DFT results

With PBEsol, we obtain for orthorhombic GeSiO4 (space group Cmmm) (at 3 gigapascals) a total (electronic + ionic) dielectric constant of 11.8.
With r2SCAN+D4, we obtain for cubic Cs4Br3Cl (space group Im-3m) a total (electronic + ionic) dielectric constant of 7.5.
Calculations on MgO (space group P42/mnm) with PBEsol yield a total (electronic + ionic) dielectric constant of 5.7. As measured, MgO (phase not stated) has a static permittivity of 10 (77 K, at 10 GHz).
With PBEsol, we obtain for trigonal MgZnO2 (magnesium zinc oxide) (space group P3m1) (at 3 gigapascals) a total (electronic + ionic) dielectric constant of 7.3.
With PBE, we obtain for rhombohedral ScBiGa2O6 (scandium bismuth gallium oxide) (space group R3) a total (electronic + ionic) dielectric constant of 27.8.
Calculations on alpha-quartz SiO2 (space group P3221) (-4.5% biaxial strain in the (0001) plane) with PBEsol yield a total (electronic + ionic) dielectric constant of 4.9. In the lab, unstrained SiO2 (α-quartz, P3121) shows a static permittivity of 4.6 (single crystal).
Calculations on SnSi7C8 (space group P3m1) (-2% uniaxial strain along [0001]) with PBEsol yield a total (electronic + ionic) dielectric constant of 11.0.
With PBE, we obtain for ScInN2 (space group P4/mmm) (remark: doubtful) a total (electronic + ionic) dielectric constant of 76.5.
Calculations on tetragonal Al3As2Sb (space group I-4m2) ((001) in-plane biaxial strain of -1%) with r2SCAN yield a total (electronic + ionic) dielectric constant of 10.7.
Calculations on rhombohedral Zn2SSe (space group R3m) with r2SCAN yield a total (electronic + ionic) dielectric constant of 9.0.
Calculations on wurtzite zinc telluride ((0001) in-plane biaxial strain of +1.5%) with PBEsol (remark: doubtful) yield a total (electronic + ionic) dielectric constant of 11.4. Experiment gives unstrained ZnTe (zincblende, F-43m) a static permittivity of 10.4.
Calculations on GeC (space group P3m1) (-4.5% biaxial strain in the (0001) plane) with PBEsol yield a total (electronic + ionic) dielectric constant of 10.6.
With PBEsol, we obtain for tetragonal Cs3BrI2 (space group P4/mmm) a total (electronic + ionic) dielectric constant of 8.1.
Calculations on AlN (space group F-43m) (+1.6% biaxial strain in the (001) plane) with PBE yield a total (electronic + ionic) dielectric constant of 8.9. In experiments on AlN (F-43m), the static permittivity is 8.07 (film, from the ellipsometric dielectric function).
With PBEsol, we obtain for trigonal HgAs2O6 (space group P-31m) ((0001) in-plane biaxial strain of +1.5%) (remark: doubtful) a total (electronic + ionic) dielectric constant of 14.3.
With PBE, we obtain for trigonal YInN2 (yttrium indium nitride) (space group P3m1) (remark: doubtful) a total (electronic + ionic) dielectric constant of 14.3.